AgZn2GaS4 [I-42m] by HSE06+D3 => theoretical min. direct gap 2.82 eV, bandgap calculated with spin–orbit coupling (SOC) 2.81 eV, ρ_calc 4.53 g/cm3, formation energy with respect to competing phases 8 meV atom⁻¹
orthorhombic neodymium sesquisulfide by HSE06+D3 (remark: 4f levels left out) => theoretical min. direct gap 1.39 eV, bandgap calculated with spin–orbit coupling (SOC) 1.32 eV; vs experiment: Nd2S3 (phase not stated): band gap = 2.7 eV; Nd2S3 (γ, Th3P4-defect structure, I-43d): band gap = 2.5 eV
orthorhombic scandium tungstate by HSE06 => theoretical min. direct gap 5.87 eV
CdSrK2Sb2 [Pmc2_1] by HSE06 => theoretical min. direct gap 0.89 eV, bandgap calculated with spin–orbit coupling (SOC) 0.72 eV
Ir2La5O12 [C2/m] by r2SCAN => theoretical min. direct gap 0.31 eV
K3GeTe3 [C2/c] by HSE06 => theoretical min. direct gap 1.99 eV, bandgap calculated with spin–orbit coupling (SOC) 1.85 eV
TlTeF5 [Pnma] by HSE06 => theoretical min. direct gap 6.13 eV, bandgap calculated with spin–orbit coupling (SOC) 5.64 eV
BiGeTe3 [R-3] by HSE06 => theoretical min. direct gap 0.83 eV
Hf3Cu2Tl2Se8 [C2/m] by HSE06 => theoretical min. direct gap 1.38 eV, bandgap calculated with spin–orbit coupling (SOC) 1.22 eV
TaTl3Se2S2 [Fmm2] by r2SCAN => theoretical min. direct gap 2.37 eV, bandgap calculated with spin–orbit coupling (SOC) 1.87 eV
ordered Mg0.5Zn0.5O [Pmc2_1] by HSE06 => theoretical min. direct gap 3.89 eV; vs experiment: Mg0.5Zn0.5O (alloy, P63mc): band gap = 4.5 eV (film)
K3NpO4(O2) [P21/c] by r2SCAN => theoretical min. direct gap 1.33 eV
In4CdP4Se [R3m] by r2SCAN+rVV10 => theoretical min. direct gap 0.89 eV
scandium tellurate (Sc2TeO6) [P321] by HSE06 => theoretical min. direct gap 5.07 eV, bandgap calculated with spin–orbit coupling (SOC) 4.97 eV
TaTiSbO6 [Cc] by HSE06 => theoretical min. direct gap 3.77 eV, bandgap calculated with spin–orbit coupling (SOC) 3.72 eV
Lu2Mo4O15 [P21/c] by HSE06 => theoretical min. direct gap 5.01 eV, bandgap calculated with spin–orbit coupling (SOC) 4.92 eV, ρ_calc 4.88 g/cm3, formation energy with respect to competing phases 21 meV atom⁻¹